[r2SCAN] w-AlN, nearest-neighbor Mg_Al–Mg_Al pair: pairing energy (Mg_Al^{0} + Mg_Al^{0} -> (Mg_Al–Mg_Al)^{0}, > 0 is attractive) = 0.14 eV, pairing energy (Mg_Al^{-} + Mg_Al^{0} -> (Mg_Al–Mg_Al)^{-}, > 0 is attractive) = 0.23 eV, pairing energy (Mg_Al^{-} + Mg_Al^{-} -> (Mg_Al–Mg_Al)^{2-}, > 0 is attractive) = -0.62 eV
[HSE06] Hf3TiO8 (I-42m), (001) surface, ending in 2 O over HfTi, from the bulk band edges: electron affinity = 3.62 eV
[r²SCAN+rVV10] Bi1 I1 O4 (Pca2_1, orthorhombic): V/N = 14.7 Å3/atom; vs expt.: volume = 14.96 Å³/atom (296 K, diffraction)
[r²SCAN with HSE06 band edges] Al1 P3 Si1 (Pnma, orthorhombic), Se_P, site 4c at 0.11 0.25 0.09: donor level (+/0) above E_v = 0.86 eV, donor level (+/0) below E_c = 0.01 eV
[r2SCAN] K3 Mn2 O8 (R-3m, rhombohedral), (10-11)-oriented surface, outermost layer a half-occupied layer of K, subsurface K and O: E_surf = 0.28 J m⁻²
[r²SCAN+rVV10] C24H20N2O10Pb2 (P-1, triclinic): electron affinity of an isolated layer = 2.59 eV, single-layer thickness (outermost atoms, center to center) = 10.19 Å, interlayer d-spacing of the bulk = 9.01 Å, shortest interlayer contact = 2.37 Å
[HSE06] alpha-Al2O3 (R-3c, rhombohedral), nearest-neighbor La_Al–Zn_Al pair: pairing energy (E_F = E_v + E_g/2, > 0 is attractive) = 0.11 eV, pairing energy (n-type limit, E_F = E_c, > 0 is attractive) = 0.11 eV, pairing energy (neutral defects, > 0 is attractive) = 0.75 eV
[r²SCAN with HSE06 band edges] Al4 Ca1 O7 (C2/c, monoclinic), Ca_i, in the growth that favours it most (remark: further charges may be stable): formation energy E_f of the defect with charge +2 for a Fermi level at the top of the valence band = -6.72 eV